DFT results

At the r²SCAN level, rock-salt LuSe (Fm-3m) shows a volume of 22.0 Å³/atom. Measurements on it find a volume of 21.67 Å³/atom (diffraction).

At the HSE level, LaPbSbO$_6$ (P312) shows an energy of formation of -1.87 eV/atom.

At the r²SCAN level, Cd$_2$Ge$_3$O$_8$ (C2/m) shows a net moment of 0.00 μB/atom.

At the GGA-PBEsol level, AgTeS (P2$_1$3) shows an energy of formation of -0.01 eV/atom.

According to r²SCAN, ZnLiSi$_2$P (R3m) has a static permittivity of 14.8.

According to DD-r²SCANH, tetragonal SiS$_2$ has a theoretical band gap of 4.84 eV.

According to r²SCAN+rVV10, Ca$_3$NH (P3m1) has an energy of formation of -0.71 eV/atom.

At the r²SCAN+rVV10 level, LiPdBi (F-43m) shows an energy of formation of -0.39 eV/atom.

At the vdW-DF-cx level, TcBa$_2$LiO$_6$ (Fm-3m) shows a density of 6.08 g/cm³ and an energy above competing phases of -134 meV/atom.

At the phonons alone in r²SCAN, at 300 K level, LaNi2As2 (P4/nmm) shows a mean free path of electrons at 300 K of 6.8 nm.

At the r²SCAN level, SnRa$_2$O$_4$ (I4/mmm) shows a net moment of 0.00 μB/atom.

At the optB86b-vdW level, Os3O3Br4Cl2 (Immm) shows a density of 6.92 g/cm³ and an energy above competing phases of 6 meV/atom.